According to PET-MAD-S 1.6 (machine-learned potential), BaMgF₂Cl₂ (space group R-3m, No. 166) has an elastic stiffness coefficient c11 of 6.18 GPa, an elastic stiffness coefficient c12 of 49.87 GPa, an elastic stiffness coefficient c13 of 6.93 GPa, an elastic stiffness coefficient c33 of 7.99 GPa and an elastic stiffness coefficient c44 of 6.50 GPa.
At the MACE-MPA-0 (machine-learned potential) level, CuFeSn2O6 (space group R3) shows an elastic stiffness coefficient c11 of 229.1 GPa, an elastic stiffness coefficient c12 of 143.8 GPa, an elastic stiffness coefficient c13 of 95.11 GPa, an elastic stiffness coefficient c33 of 165.4 GPa and an elastic stiffness coefficient c44 of 6.94 GPa.
At the SevenNet-l3i5 (machine-learned potential) level, MnAg₂Sn (space group Fm-3m, No. 225) shows an elastic stiffness coefficient c11 of 85.51 GPa, an elastic stiffness coefficient c12 of 101.2 GPa and an elastic stiffness coefficient c44 of 28.29 GPa.
According to SevenNet-l3i5 (machine-learned potential), titanium(IV) oxide (space group Fm-3m, No. 225) (fixed HfO₂ cell) has an elastic stiffness coefficient c11 of 455.7 GPa, an elastic stiffness coefficient c12 of 8.74 GPa and an elastic stiffness coefficient c44 of -11.61 GPa.
According to PBE, calcium nitride fluoride (space group P-3m1, No. 164) has an elastic stiffness coefficient c11 of 137.4 GPa, an elastic stiffness coefficient c12 of 45.54 GPa, an elastic stiffness coefficient c13 of 7.14 GPa, an elastic stiffness coefficient c33 of 151.6 GPa and an elastic stiffness coefficient c44 of -0.68 GPa.
According to SevenNet-0 (machine-learned potential), LiInIr₄O₈ (space group F-43m, No. 216) has an elastic stiffness coefficient c11 of 107.2 GPa, an elastic stiffness coefficient c12 of 113.3 GPa and an elastic stiffness coefficient c44 of 28.40 GPa.
At the PET-OMat-S (machine-learned potential) level, TiWIrCu (space group P4mm, No. 99) shows an elastic stiffness coefficient c11 of 195.9 GPa, an elastic stiffness coefficient c12 of 248.5 GPa, an elastic stiffness coefficient c13 of 196.4 GPa, an elastic stiffness coefficient c33 of 264.6 GPa and an elastic stiffness coefficient c44 of 99.14 GPa.
At the SevenNet-0 (machine-learned potential) level, Cd₃In (space group Pm-3m, No. 221) shows an elastic stiffness coefficient c11 of 35.18 GPa, an elastic stiffness coefficient c12 of 34.98 GPa and an elastic stiffness coefficient c44 of -6.47 GPa.
According to SevenNet-l3i5 (machine-learned potential), KZnAs (space group F-43m, No. 216) (remark: doubtful: the cell is unstable against strain in DFT) has an elastic stiffness coefficient c11 of 66.32 GPa, an elastic stiffness coefficient c12 of 19.70 GPa and an elastic stiffness coefficient c44 of -60.64 GPa.
According to PET-MAD-S 1.6 (machine-learned potential), Al₆N₅Sb (space group P3m1, No. 156) has an elastic stiffness coefficient c11 of 280.7 GPa, an elastic stiffness coefficient c12 of 95.78 GPa, an elastic stiffness coefficient c13 of 28.90 GPa, an elastic stiffness coefficient c33 of 175.2 GPa and an elastic stiffness coefficient c44 of -14.06 GPa.
According to r²SCAN, bcc titanium (remark: doubtful: the cell is unstable against strain in DFT) has an elastic stiffness coefficient c11 of 87.09 GPa, an elastic stiffness coefficient c12 of 125.6 GPa and an elastic stiffness coefficient c44 of 43.58 GPa.
According to EAM (force field), B2 MgAg has an elastic stiffness coefficient c11 of 72.97 GPa, an elastic stiffness coefficient c12 of 76.48 GPa and an elastic stiffness coefficient c44 of 50.65 GPa. When it is measured, the C11 is 85 GPa, the C12 is 56.4 GPa (at 300 K, by ultrasonic pulse-echo, on a single crystal) and the C44 is 51.7 GPa (beta', single crystal, 77 K).
At the PET-MAD-S 1.6 (machine-learned potential) level, Sb2CS (space group R3m) shows an elastic stiffness coefficient c11 of 106.3 GPa, an elastic stiffness coefficient c12 of 52.49 GPa, an elastic stiffness coefficient c13 of 9.68 GPa, an elastic stiffness coefficient c33 of 190.4 GPa and an elastic stiffness coefficient c44 of -15.31 GPa.
According to GFN1-xTB (tight binding), Ag5FCl4 (space group I4/mmm) has an elastic stiffness coefficient c11 of 75.32 GPa, an elastic stiffness coefficient c12 of 51.69 GPa, an elastic stiffness coefficient c13 of 39.18 GPa, an elastic stiffness coefficient c33 of 93.84 GPa and an elastic stiffness coefficient c44 of -11.02 GPa.
According to MACE-MPA-0 (machine-learned potential), Ti₄GeC₃ (space group P-43m, No. 215) has an elastic stiffness coefficient c11 of 157.7 GPa, an elastic stiffness coefficient c12 of 102.4 GPa and an elastic stiffness coefficient c44 of -69.97 GPa.
At the PBE level, B2 TiRh (space group Pm-3m) (remark: doubtful: the cell is unstable against strain in DFT) shows an elastic stiffness coefficient c11 of 141.0 GPa, an elastic stiffness coefficient c12 of 212.6 GPa and an elastic stiffness coefficient c44 of 58.40 GPa.
At the PET-OMAD-S (machine-learned potential) level, NaGaSeTe (space group P4/mmm, No. 123) shows an elastic stiffness coefficient c11 of 41.15 GPa, an elastic stiffness coefficient c12 of 68.32 GPa, an elastic stiffness coefficient c13 of 16.92 GPa, an elastic stiffness coefficient c33 of 110.1 GPa and an elastic stiffness coefficient c44 of 9.78 GPa.
At the PBEsol level, NaCsGeF₆ (space group F-43m, No. 216) shows an elastic stiffness coefficient c11 of 38.92 GPa and an elastic stiffness coefficient c12 of 24.73 GPa.
According to MACE-MPA-0 (machine-learned potential), Cs2Zn3N2Se (space group P6/mmm) has an elastic stiffness coefficient c11 of 59.95 GPa, an elastic stiffness coefficient c12 of 55.40 GPa, an elastic stiffness coefficient c13 of 1.66 GPa, an elastic stiffness coefficient c33 of 31.69 GPa and an elastic stiffness coefficient c44 of -5.42 GPa.
At the PET-MAD-S 1.6 (machine-learned potential) level, LiHgC₁₂ (space group P6/mmm, No. 191) shows an elastic stiffness coefficient c11 of 544.4 GPa, an elastic stiffness coefficient c12 of 114.0 GPa, an elastic stiffness coefficient c13 of -11.88 GPa, an elastic stiffness coefficient c33 of 11.16 GPa and an elastic stiffness coefficient c44 of -2.65 GPa.
According to PBE+D3(BJ), sodium indate (space group R-3m, No. 166) (remark: doubtful: the cell is unstable against strain in DFT) has an elastic stiffness coefficient c11 of 146.0 GPa, an elastic stiffness coefficient c12 of 51.35 GPa, an elastic stiffness coefficient c13 of 40.14 GPa, an elastic stiffness coefficient c33 of 247.0 GPa and an elastic stiffness coefficient c44 of -26.43 GPa.
At the MACE-MPA-0 (machine-learned potential) level, PbMgS₂ (space group P3m1, No. 156) shows an elastic stiffness coefficient c11 of 52.85 GPa, an elastic stiffness coefficient c12 of 27.31 GPa, an elastic stiffness coefficient c13 of 25.04 GPa, an elastic stiffness coefficient c33 of 71.20 GPa and an elastic stiffness coefficient c44 of -2.90 GPa.
According to PET-OMAD-S (machine-learned potential), AsPS₄ (space group I-4, No. 82) (remark: doubtful: the cell is unstable against strain in DFT) has an elastic stiffness coefficient c11 of -205.3 GPa, an elastic stiffness coefficient c12 of 244.6 GPa, an elastic stiffness coefficient c13 of 10.28 GPa, an elastic stiffness coefficient c33 of 15.02 GPa and an elastic stiffness coefficient c44 of -11.76 GPa.
According to SevenNet-l3i5 (machine-learned potential), TlGaSSe (space group R3m, No. 160) has an elastic stiffness coefficient c11 of 44.43 GPa, an elastic stiffness coefficient c12 of 69.88 GPa, an elastic stiffness coefficient c13 of 26.98 GPa, an elastic stiffness coefficient c33 of 56.71 GPa and an elastic stiffness coefficient c44 of 13.61 GPa.
According to MACE-MPA-0 (machine-learned potential), BaCaYPO₆ (space group F-43m, No. 216) (remark: doubtful: the cell is unstable against strain in DFT) has an elastic stiffness coefficient c11 of 274.9 GPa, an elastic stiffness coefficient c12 of 88.88 GPa and an elastic stiffness coefficient c44 of -26.19 GPa.
According to PBE, Ca₂ZrTiO₆ (space group P4mm, No. 99) has an elastic stiffness coefficient c11 of 215.7 GPa, an elastic stiffness coefficient c12 of 58.55 GPa, an elastic stiffness coefficient c13 of 72.39 GPa, an elastic stiffness coefficient c33 of 53.84 GPa and an elastic stiffness coefficient c44 of -0.26 GPa.
According to PET-MAD-S 1.6 (machine-learned potential), Sr₂CaMoO₆ (space group Fm-3m, No. 225) (fixed Ba₂CaMoO₆ cell) has an elastic stiffness coefficient c11 of 211.1 GPa, an elastic stiffness coefficient c12 of 42.85 GPa and an elastic stiffness coefficient c44 of -92.19 GPa.
At the LDA level, fcc molybdenum (remark: doubtful: the cell is unstable against strain in DFT) shows an elastic stiffness coefficient c11 of 139.3 GPa, an elastic stiffness coefficient c12 of 332.7 GPa and an elastic stiffness coefficient c44 of 7.33 GPa.
According to LDA, cobalt metal (space group Im-3m, No. 229) (remark: doubtful: the cell is unstable against strain in DFT) has an elastic stiffness coefficient c11 of 223.2 GPa, an elastic stiffness coefficient c12 of 276.9 GPa and an elastic stiffness coefficient c44 of 162.1 GPa.
According to MACE-MPA-0 (machine-learned potential), CeTi2Sn2Sb (space group P4mm) has an elastic stiffness coefficient c11 of 82.01 GPa, an elastic stiffness coefficient c12 of 59.54 GPa, an elastic stiffness coefficient c13 of 30.42 GPa, an elastic stiffness coefficient c33 of 68.61 GPa and an elastic stiffness coefficient c44 of -53.73 GPa.
At the SevenNet-l3i5 (machine-learned potential) level, AgMnSi (space group F-43m, No. 216) shows an elastic stiffness coefficient c11 of 88.24 GPa, an elastic stiffness coefficient c12 of 91.86 GPa and an elastic stiffness coefficient c44 of -4.63 GPa.
At the PET-OMat-S (machine-learned potential) level, face-centered tetragonal indium metal (remark: doubtful: it relaxed to a cell whose proportions differ from the given one's by over 8%) shows an elastic stiffness coefficient c11 of 43.28 GPa, an elastic stiffness coefficient c12 of 35.18 GPa, an elastic stiffness coefficient c13 of 35.21 GPa, an elastic stiffness coefficient c33 of 43.40 GPa and an elastic stiffness coefficient c44 of -0.18 GPa. Experiment gives it a C11 of 45.35 GPa (bct, single crystal, 300 K), a C12 of 39.7 GPa (bct, single crystal, 300 K), a C13 of 40.5 GPa (single crystal, 293 K), a C33 of 45.2 GPa (body-centered tetragonal, single crystal, 298 K, adiabatic) and a C44 of 6.52 GPa (tetragonal, single crystal).